First-principles data

VN [P63/mmc], +0.5% biaxial strain in the (0001) plane; PBE; mean atomic volume: 9 A^3/atom; vs measured: unstrained VN (Fm-3m): volume 8.77 Å³/atom (diffraction)
Al$_2$O$_4$Zn spinel [No. 227]; TASK; calculated direct band gap: 5.676 eV
NbO$_6$RuSr$_2$ [No. 87]; PBEsol; density of states within about 0.2 eV of the Fermi energy: 0.330 states/eV per atom; spin polarisation near the Fermi level: -71.05 %; largest local spin magnetic moment μ$_{spin}$: 0.732 μB
ordered W$_{0.5}$Mo$_{0.5}$Se$_2$ [No. 187]; SCAN; m$_h$* (harmonic average over directions): 0.908 m_0
FeN$_2$V [No. 115]; r2SCAN; density of states within about 0.2 eV of the Fermi energy: 0.691 states/eV per atom; mean magnitude of the group velocity on the Fermi surface: 2.396 10⁵ m/s; spin polarisation near the Fermi level: -35.74 %; largest local spin magnetic moment μ$_{spin}$: 2.578 μB
Ag4CuNiSn2 [Pm]; PBE; d$_{min}$(Ni–first shell): 2.770 Å; longest center-to-vertex distance in the Ni coordination polyhedron: 3.142 Å
TaNbAl6 [C2/m]; rSCAN (remark: doubtful: it includes the strain energy of another functional's geometry); ΔE$_f$: -0.4 eV atom⁻¹
BiO$_3$Sc [No. 221]; PBEsol; mean atomic volume: 13 A^3/atom; vs measured: BiO3Sc (C2): volume 13.73 Å³/atom (diffraction)
ordered Ge$_{0.5}$Si$_{0.5}$O$_2$ [No. 20], -1% [001] uniaxial strain; PBEsol; m$_h$* (harmonic average over directions): 2.530 m_0; E$_{strain}$: 0.296 meV/atom; uniaxial stress (tension positive): -0.413 GPa
BrCsGeI$_2$ [No. 47], +1% [100] uniaxial strain; PBE; mean atomic volume: 41 A^3/atom
BiZn [No. 61]; r2SCAN; density of states within about 0.4 eV of the Fermi energy: 0.090 states/eV per atom
ordered W$_{0.5}$Mo$_{0.5}$O$_3$, two-dimensional crystal, in-plane ε$_{xx}$ = ε$_{yy}$ = +1.6%; HSE06@PBE; calculated band-gap energy: 3.1 eV
AgAu3InBi [P-6m2]; PET-OMat-S (machine-learned potential); lowest q = 0 optical phonon frequency ν$_{opt}$ (minus sign if imaginary): -28.45 cm-1
CoF$_4$Li [No. 14], -3% [100] uniaxial strain; AM05 (remark: not the ground state); largest local spin magnetic moment μ$_{spin}$: 3.063 μB; E$_{strain}$: 1.839 meV/atom; uniaxial stress (tension positive): -1.532 GPa; vs measured: CoF4Li (P21/c): ordered moment 3.62 μB (for Co, at 2 K, by neutron diffraction, on a powder)
PtSTe [No. 187]; PBE+D3(BJ); mean atomic volume: 20 A^3/atom
B3 MgO; GW (G0W0 from PBE); calculated band-gap energy: 6.0 eV; vs measured: MgO (magnesia, Fm-3m): band gap 7.8 eV
γ-N$_4$Si$_3$; LDA; total energy with respect to the P63/m structure: 18.73 meV/atom
PbSn [No. 123]; MACE-MPA-0 (machine-learned potential); mean atomic volume: 32 A^3/atom
S$_3$Sb$_2$ [No. 12], -4.5% [100] uniaxial strain; GW (G0W0 from PBE); calculated direct band gap: 1.212 eV; vs measured: unstrained S3Sb2 (Pnma): smallest direct gap 1.72 eV (single crystal, optical absorption)
AlCu$_2$O$_4$Sc [No. 164]; MACE-MPA-0 (machine-learned potential); ΔE$_f$: -2.3 eV atom⁻¹
Cd2Hg2S2TeSe [Pm], +1.6% uniaxial strain along [001]; PBE; calculated band-gap energy: 0.0 eV
As$_4$Ru [No. 14], ε$_{biax}$ = +1% in the (100) plane; PBE; E$_{strain}$: 2.118 meV/atom; average in-plane normal stress (+ tensile, − compressive): 1.784 GPa
ordered WS$_{1.25}$Se$_{0.75}$ [No. 6], Pm-ordered, unlike-pair fraction 35%; PBE+D3(BJ); ΔE$_f$: -0.8 eV atom⁻¹
Br$_2$Li$_4$Se$_2$Sr [No. 123], -1.5% [110] uniaxial strain; PBE; unit-cell edge length a: 4.528 Å; lattice parameter c: 11.37 Å; ρ$_{calc}$: 3.087 g cm⁻³; nearest-neighbor distance averaged over all atoms: 2.635 Å; d$_{min}$(Br–first shell): 2.863 Å; longest center-to-vertex distance in the Br coordination polyhedron: 3.230 Å